[r2SCAN meta-GGA] GaZnBa in Pnma: volume = 26 Å³ per atom
[rev-vdW-DF2] Ag2TeSO6 in Cm: volume = 16 Å³ per atom
[MACE-MPA-0 (machine-learned potential)] Ti3WO8 in Immm: volume = 11 Å³ per atom
[DFT (PBEsol)] Ga6Hf10C in P-31m: volume = 18 Å³ per atom
[SevenNet-l3i5 (machine-learned potential)] EuCo2Si2 in I4/mmm: volume = 15 Å³ per atom
[DFT (PBEsol)] Sc4Si3GeO14 in P1: volume = 12 Å³ per atom
[r2SCAN meta-GGA] CaMgYZn in F-43m: volume = 26 Å³ per atom
[r2SCAN meta-GGA] InMg2SrGe in I4mm: volume = 25 Å³ per atom
[SevenNet-l3i5+D3(BJ) (machine-learned potential)] elpasolite LaNaCs2Cl6 in Fm-3m: volume = 33 Å³ per atom
[DFT-LDA] Bi5SbS3Te6 in Cm: volume = 30 Å³ per atom
[r2SCAN meta-GGA] In8CuCoPd2 in I4/mmm: volume = 21 Å³ per atom
[HSE06 hybrid DFT] TaLaSrBaO6 in Cm: volume = 16 Å³ per atom
[r2SCAN meta-GGA] SrNi5P2 in Immm: volume = 14 Å³ per atom
[rev-vdW-DF2] SbNSe in P21/c: volume = 31 Å³ per atom
[r²SCAN+rVV10] AlN in P-6m2: volume = 12 Å³ per atom; vs observed: AlN (P63mc): volume 10.43 Å³/atom (diffraction)
[DFT (PBEsol)] Co4ZnGa3 in R-3m: volume = 11 Å³ per atom